Calculated properties

trigonal Bi₄CdTe₇ [P3̄m1] was studied in HSE, where its calculated bandgap equals 0.9 eV.
monoclinic Ca₂CoIrO₆ [P2₁/c] was studied in HSE, where its calculated bandgap equals 1.0 eV.
monoclinic La₇LuCu₁₆O₃₂ [C2] was studied in HSE, where its calculated bandgap equals 2.1 eV.
CaMgGeO4 [Pnma] was studied in evGW0, where its calculated bandgap equals 7.1 eV.
Cs2PbNb6Cl18 [R-3] was studied in r²SCAN+rVV10, where its calculated bandgap equals 1.2 eV.
Within HSE, tetragonal Ag₈Cu₈Zn₈Sn₇ReSe₃₂ [I4̄] is found to have a calculated bandgap of 0.4 eV.
Within r²SCAN+rVV10, monoclinic Cu₂TiTe₃ [C2/m] is found to have a calculated bandgap of 0.0 eV.
rhombohedral HgCd₂O₃ [R3̄m] was studied in r²SCANh, where its calculated bandgap equals 1.2 eV.
Within r²SCAN, tetragonal Co₅Ni₄ [I4/mmm] is found to have a calculated bandgap of 0.0 eV.
trigonal Bi₄GeTe₇ [P3̄m1] was studied in HSE06+D3, where its calculated bandgap equals 0.7 eV. In experiments on Bi4GeTe7 (P-3m1), the band gap is 0.21 eV (electrical resistivity).
Within r²SCAN+rVV10, tetragonal Nb₃Au₂ [I4/mmm] is found to have a calculated bandgap of 0.0 eV.
Within HSE, tetragonal BaAu₂Se₂ [I4₁/amd] is found to have a calculated bandgap of 2.3 eV.
Within DD-RSH-CAM with spin-orbit coupling, tetragonal copper(I) orthovanadate [I4̄2m] is found to have a calculated bandgap of 2.4 eV. In the lab, it shows an optical gap of 1.17 eV (roughly, at an unstated temperature, by diffuse reflectance, on a powder).
Within HSE, triclinic Ho₂CuGe₄O₁₂ [P1̄] (remark: 4f levels left out) is found to have a calculated bandgap of 4.3 eV.
rhombohedral Sr₆YCr(BO₃)₆ [R3̄] was studied in HSE, where its calculated bandgap equals 5.4 eV.
Within HSE, tetragonal Er₂TeO₆ [P4₂/mnm] (remark: 4f levels left out) is found to have a calculated bandgap of 4.8 eV.
rhombohedral Pt₇CrN₁₆ [R3̄] was studied in r²SCAN, where its calculated bandgap equals 0.0 eV.
triclinic VIn₃Al₈Sb₁₂ [P1] was studied in HSE, where its calculated bandgap equals 1.3 eV.
orthorhombic Ti₃InC [Cmcm] (no spin) was studied in r²SCAN, where its calculated bandgap equals 0.0 eV.
Within r²SCAN, SnGe2Si [I-42d] is found to have a calculated bandgap of 0.7 eV.
rhombohedral TaVI₆ [R3] was studied in r²SCAN, where its calculated bandgap equals 0.3 eV.
Within HSE, defect chalcopyrite HgIn₂Te₄ is found to have a calculated bandgap of 1.3 eV. Experiment gives it a band gap of 0.86 eV (defect chalcopyrite, 298 K, structure assignment uncertain).
Within HSE, anti-Ruddlesden-Popper Sr₄Sb₂O [I4/mmm] is found to have a calculated bandgap of 1.6 eV.
Within r²SCANh, La3BiO7 [Cmcm] is found to have a calculated bandgap of 2.7 eV.
sillenite Bi₁₂GeO₂₀ was studied in r²SCANh, where its calculated bandgap equals 3.6 eV. As measured, it has an optical gap of 3.0 eV (absorption edge, approximate).
Within HSE, HgZn2S3 [Cc] is found to have a calculated bandgap of 2.2 eV.
Within r²SCAN, monoclinic GdCuS₂ [P2₁/c] is found to have a calculated bandgap of 1.5 eV.
tetragonal lanthanum copper oxytelluride [P4/nmm] was studied in HSE, where its calculated bandgap equals 2.3 eV. In the lab, it shows a band gap of 2.31 eV (298 K, bulk sample).
Within HSEsol, Ag8Ga7SbTe8S8 [P1] is found to have a calculated bandgap of 1.6 eV.
Within HSE06+D3, cubic In₄GeSe₄ [Pa3̄] is found to have a calculated bandgap of 1.6 eV.
orthorhombic MgSn₂O₅ [Cmcm] was studied in HSE, where its calculated bandgap equals 3.7 eV.
orthorhombic perovskite lanthanum yttriate was studied in HSE, where its calculated bandgap equals 6.3 eV.